DFT results

trigonal GaAlN2 (space group P3m1), (0001) in-plane biaxial strain of +1% by PBE+SOC -> computed band gap 2.86 eV
GaP by DFT-HSE06 -> computed band gap 2.31 eV [experiment: band gap = 2.25 eV (zincblende, 300 K)]
W3Mo2 (space group Fmmm), +2% biaxial strain in the (001) plane, other dimensions held by DFT-PBEsol -> computed band gap 0.00 eV
monoclinic WMo2AlN4 (space group Cm), (001) in-plane biaxial strain of +0.75% by DFT (LDA) -> computed band gap 0.00 eV
orthorhombic SnGe3O8 (space group Immm), +2.4% [010] uniaxial strain by DFT-PBEsol -> computed band gap 1.06 eV
PbCuS2 (space group P4/mmm) by DFT-r2SCAN -> computed band gap 0.00 eV
PTeBiSe2, two-dimensional structure by rev-vdW-DF2 -> computed band gap 0.19 eV
Pb2HfSnO6 (space group Pmm2) by mBJ -> computed band gap 3.46 eV
trigonal AuAgBrI (space group P3m1) by PBE+D3 -> computed band gap 0.21 eV
4H-SiC (space group P6_3mc), +2% (0001) biaxial strain, out-of-plane dimension fixed by GW (G₀W₀@PBE) -> computed band gap 2.96 eV [experiment: unstrained SiC (4H polytype, P63mc): band gap = 3.26 eV]
cubic AuNi2Sn (space group Fm-3m) by DFT-PBE -> computed band gap 0.00 eV
monoclinic MgSn5O6 (space group Cm), external pressure of 5 GPa by DFT-r2SCAN -> computed band gap 0.39 eV
rhombohedral SbFeO3 (space group R3c), under +0.75% shear between [11-20] and [0001] by DFT-PBE -> computed band gap 1.05 eV
orthorhombic GeZr3O8 (space group Pmmm), in the unit cell of HfZr3O8 by DFT-PBEsol -> computed band gap 0.99 eV
Sn2BiTaO6 (space group R-3) by PBE0@PBE -> computed band gap 3.51 eV
B2 PtHf by TPSS -> computed band gap 0.00 eV